Simulation summary

- GaSe, sheet: r2SCAN meta-GGA (remark: without LO-TO splitting) top zone-centre optical mode 308 cm^-1
- orthorhombic Al$_{2}$O$_{3}$ (space group Cmc2$_{1}$): DFT (PBEsol) (remark: without LO-TO splitting) top zone-centre optical mode 1036 cm^-1 [experiment: Al2O3 (corundum, R-3c): highest zone-centre phonon 751 cm⁻¹ (ceramic, Raman backscattering)]
- beta-CuCl, +0.5% equibiaxial strain in (0001): PW91 (remark: without LO-TO splitting) top zone-centre optical mode 242 cm^-1 [experiment: unstrained CuCl (F-43m): highest zone-centre phonon 166 cm⁻¹ (4.2 K, inelastic neutron scattering)]
- cubic Li$_{2}$PdGa (space group F-43m): DFT (PBEsol) (remark: without LO-TO splitting) top zone-centre optical mode 426 cm^-1
- rhombohedral KNbSe$_{3}$ (space group R3m): DFT (PBE) (remark: without LO-TO splitting) top zone-centre optical mode 253 cm^-1
- tetragonal PbO, +2.25% equibiaxial strain in (001): DFT-LDA (remark: without LO-TO splitting) top zone-centre optical mode 384 cm^-1
- NbIrCoAl (space group P4mm): DFT (PBEsol) (remark: without LO-TO splitting) top zone-centre optical mode 353 cm^-1
- trigonal MnNbP$_{2}$ (space group P-3m1): PET-OMat-S (machine-learned potential) (remark: without LO-TO splitting) top zone-centre optical mode 354 cm^-1
- GeBiSbTe₄ (space group No. 119): PET-OMAD-S (machine-learned potential) (remark: without LO-TO splitting) top zone-centre optical mode 113 cm^-1
- rhombohedral NaBiS$_{2}$ (space group R-3m), -1% equibiaxial strain in (0001): DFT (PBE) (remark: without LO-TO splitting) top zone-centre optical mode 252 cm^-1
- monoclinic LiGaSiO$_{4}$ (space group C2/m): MACE-MPA-0 (machine-learned potential) (remark: without LO-TO splitting) top zone-centre optical mode 936 cm^-1
- Cs2Ag2TiS4 (space group P42/mcm): DFT (PBEsol) (remark: without LO-TO splitting) top zone-centre optical mode 425 cm^-1